Calculated properties

At the r²SCAN level, NdPRh₂ (Cmcm, #63) shows a shear elastic modulus of 65 GPa and a modulus of elasticity of 172 GPa.
According to r²SCAN, hafnium monophosphide (Fm3̄m, #225) has a magnetic moment of 0.00 μ_B/atom.
At the r2SCAN+rVV10 level, an Ag interstitial in Cd₃Se₄TeZn₂ (Imm2, #44) (remark: may include the filling of a band) shows an interstitial silver binding energy of -1.94 eV.
According to r²SCAN, the (10-11) surface of MnNiAs (P-62m) has an E_surf of 1.13 J m⁻².
At the r²SCAN level, Hf₂NZn (P6₃/mmc, #194) (slab: large) (remark: −2.87 eV on another face) shows a r²SCAN adsorption energy of F of -3.082 eV.
At the r²SCAN level, ilmenite-type MgGeO3 (R-3) shows a hydrogenic donor ionization energy E_D of 60.8 meV, an effective donor Bohr radius a_D of 11.5 Å and a static dielectric constant for point-charge screening of 10.2.
According to RPBE, a (001) slab of AlCu₃ (Pmmn, #59) (remark: on (001), next to Cu) has a RPBE energy barrier for dissociative chemisorption of H₂S(g) of 0.45 eV, a H₂S dissociation TS energy (RPBE) of 0.45 eV and an E_ads(dissociated H₂S, adjacent fragments, RPBE) of -0.55 eV.
According to r²SCAN, FeSbTe (P21/c) has a bulk modulus of 71 GPa.
At the G0W0 from r2SCAN level, zircon lutetium vanadate (start: r²SCAN) shows a lowest direct QP gap from one-shot GW starting from r2SCAN of 5.14 eV and an energy difference between the lowest direct and fundamental quasiparticle gaps (G₀W₀, r²SCAN starting point) of 0.02 eV. In experiments on it, the optical gap is 3.76 eV (at an unstated temperature, by optical absorption, on a single crystal).
According to r2SCAN+U (on a learned potential's structures, which DFT didn't relax again where its forces were small, with any size correction from that potential's own relaxations), Mn3(BO3)2 (Pnnm) has a lowest energy barrier for long-range migration of interstitial Cu of 0.908 eV.
At the HSE06 level, Ag₂O₁₁Te₄ (P1̄, #2) shows an ε_∞ of 4.67, a min. optical phonon freq. (Γ point) of 39 cm^-1 and a frequency of the highest optical mode at the Γ point (LO–TO splitting included) of 821 cm^-1.
At the r2SCAN+U+rVV10 level, TiSnO4 (I41md) (no spin) shows a theoretical density of 5.69 g cm⁻³.